DFT results

* α-Np: r²SCAN electrical resistivity at 300 K 81.0 μΩ cm [lab value: resistivity = 118.5 μΩ cm (295 K, residual resistivity subtracted)]
* Bi<sub>3</sub>In<sub>5</sub> [I4/mcm]: PBEsol + SOC electrical resistivity at 300 K 160.0 μΩ cm
* Ni2In-type GaMnPt: PBEsol electrical resistivity at 300 K 13.0 μΩ cm
* TiMnAl2 [P4/mmm]: PBEsol electrical resistivity at 300 K 20.0 μΩ cm
* LiSe<sub>8</sub>Sr<sub>4</sub>Tm<sub>3</sub> [R-3m]: r²SCAN electrical resistivity at 300 K 30.0 μΩ cm
* rock-salt BiY [Fm-3m]: PBEsol + SOC electrical resistivity at 300 K 24.0 μΩ cm [lab value: resistivity = 20 μΩ cm (single crystal, 300 K, four-probe)]
* Ge<sub>3</sub>Hf<sub>5</sub> [P6<sub>3</sub>/mcm]: r²SCAN electrical resistivity at 300 K 37.0 μΩ cm [lab value: resistivity = 190 μΩ cm (polycrystal, 293 K, four-probe)]
* Al<sub>5</sub>IrY [P4/mmm]: r²SCAN electrical resistivity at 300 K 12.0 μΩ cm
* Pt5SnP [P4/mmm]: PBEsol + SOC electrical resistivity at 300 K 39.0 μΩ cm
* AgPd<sub>2</sub>Pt [Cmmm]: PBEsol + SOC electrical resistivity at 300 K 9.6 μΩ cm
* BaS<sub>3</sub>Ta [P6<sub>3</sub>/mmc]: PBEsol + SOC electrical resistivity at 300 K 110.0 μΩ cm
* AuSi<sub>3</sub>Sr [I4mm]: PBEsol + SOC electrical resistivity at 300 K 20.0 μΩ cm
* Cu<sub>9</sub>LaMg<sub>2</sub> [P6<sub>3</sub>/mmc]: r²SCAN electrical resistivity at 300 K 23.0 μΩ cm
* NiSb<sub>3</sub> [Im-3]: r²SCAN electrical resistivity at 300 K 33.0 μΩ cm
* ullmannite-type NiSbSe: PBEsol + SOC electrical resistivity at 300 K 30.0 μΩ cm
* ordered Hf<sub>0.25</sub>Zr<sub>0.75</sub>C [Pm-3m]: PBEsol + SOC electrical resistivity at 300 K 16.0 μΩ cm